First-principles data

1. B1 calcium telluride, pressure: 1.5 GPa: HISS calculated bandgap 2.6 eV; vs observed: CaTe (Fm-3m) at ambient pressure: optical gap 4.1 eV
2. ScTiSi (P4/nmm, tetragonal): PET-OMat-S (machine-learned potential) elastic stiffness coefficient c44 51.74 GPa, Voigt-Reuss-Hill Poisson ratio ν_VRH 0.280
3. Nb3W5 (I-4m2): DFT (LDA) density of states N(E) averaged over approximately EF ± 0.2 eV 0.469 states/eV per atom
4. TaMoC2 (P-6, hexagonal): SCAN density of states N(E) averaged over approximately EF ± 0.4 eV 0.365 states/eV per atom
5. RbYS2 (R-3m): DFT-PBEsol lowest optical phonon frequency at Γ (imaginary shown as negative) 78.07 cm-1, average lattice thermal conductivity at 300 K 4.167 W/m·K, phonon thermal conductivity perpendicular to the c-axis at 300 K 4.733 W/m·K, lattice thermal conductivity κL along c at 300 K 3.033 W/m·K, isotopically pure lattice thermal conductivity κ_pure at 300 K, averaged over x, y and z 4.207 W/m·K
6. SrRhCl6 (R-3m, rhombohedral): DFT-PBEsol magnetization M 0.1 Bohr magnetons per atom
7. Ca2MgTe3 (P-3m1, trigonal): DFT-PBEsol static dielectric constant ε0 15
8. CuAu-ordered silver indium selenide: r2SCAN+D3(BJ)-ATM (remark: doubtful: the gap is so narrow that the bands may be inverted) electron effective mass 0.04 m_e